When ordered In$_{0.5}$Ga$_{0.5}$F$_3$ (R$\bar{3}$) is calculated with PET-MAD-S 1.6 (machine-learned potential), the formation energy is -2.88 eV per atom.
We ran r²SCAN+rVV10 on VAuAl (P63/mmc) (remark: not the ground state; doubtful: it includes the strain energy of another functional's geometry) and found that its formation energy is -0.36 eV per atom.
We ran HSE06 on Sr$_3$GaO (Pm$\bar{3}$m) and found that its formation energy is -1.24 eV per atom.
We ran r²SCAN+D3(BJ) on AgAuBr$_2$Cl$_2$ (P$\bar{1}$) and found that its formation energy is -0.52 eV per atom.
We ran HSE06 on Ba$_4$AsSe$_2$Cl (P2/m) and found that its formation energy is -2.07 eV per atom.
When Hf$_3$NbNi$_2$ (Fmm2) is calculated with PET-OMat-S (machine-learned potential), the formation energy is -0.31 eV per atom.
We ran MS2 on HfTaSi (Ima2) and found that its formation energy is -0.58 eV per atom.
When KPbSb (P4/nmm) is calculated with r²SCAN (remark: doubtful: it includes the strain energy of another functional's geometry), the formation energy is -0.36 eV per atom.
When Cd4STe3 (R3m) is calculated with r²SCAN, the formation energy is -0.59 eV per atom.
We ran r²SCAN+SOC on LuScCS (R3m) and found that its formation energy is -1.60 eV per atom.
When ScRhNi2 (P4/mmm) is calculated with SevenNet-0 (machine-learned potential), the formation energy is -0.52 eV per atom.
When Pd$_6$Ge$_2$Si (P$\bar{6}$) is calculated with r²SCAN, the formation energy is -0.58 eV per atom.
We ran r²SCAN on KGaF$_4$ (P4/mmm) and found that its formation energy is -2.98 eV per atom.
We ran RPA@PBEsol on RuIr2Ag (P3m1) (remark: doubtful: it includes the strain energy of another functional's geometry) and found that its formation energy is 0.22 eV per atom.
When Hf2NiSn3 (R-3m) is calculated with HSE06, the formation energy is -0.13 eV per atom.
We ran PBEsol on LiTaO$_3$ (P$\bar{1}$) and found that its formation energy is -2.71 eV per atom. In the lab, LiTaO3 (rhombohedral, R3c) shows a formation enthalpy of -1416 kJ/mol (powder, 298 K, oxide melt solution calorimetry with thermochemical cycle).